We ran HSE06 on zinc telluride and found that its volume is 29.0 Å³ per atom. When it is measured, the volume is 28.22 Å³/atom (diffraction). We ran HSE06 on Ba3Bi2(PO4)4 [C2/c] and found that its volume is 15.0 Å³ per atom. When it is measured, the volume is 14.60 Å³/atom (diffraction). We ran r2SCAN+rVV10 on BaSn3 [P6_3/mmc] and found that its volume is 31.5 Å³ per atom. In experiments on BaSn3 (P63/mmc), the volume is 30.93 Å³/atom (120 K, diffraction). We ran r2SCAN on Co3Pd5 [P4/mmm] and found that its volume is 13.6 Å³ per atom. When CaCd4Mg8S16Zn3 [I-4m2] is calculated with r2SCANh, the volume is 23.1 Å³ per atom. When RuTe7Se32 [P1] is calculated with r2SCAN+rVV10, the volume is 30.7 Å³ per atom. We ran HSE06 on GaO9Ta3 [Pmma] and found that its volume is 12.1 Å³ per atom. We ran r2SCAN on GaGeMn [P4/nmm] and found that its volume is 16.2 Å³ per atom. When N5Sc5Y [Cm] is calculated with r2SCAN, the volume is 13.2 Å³ per atom. When 9R-barium manganese trioxide is calculated with r2SCAN+U, the volume is 13.0 Å³ per atom. In experiments on it, the volume is 12.93 Å³/atom (diffraction). We ran r2SCAN+D4 on Ac4N3 [R-3m] and found that its volume is 24.3 Å³ per atom. We ran r2SCAN on Ni5Pt2 [Cmmm] and found that its volume is 12.1 Å³ per atom.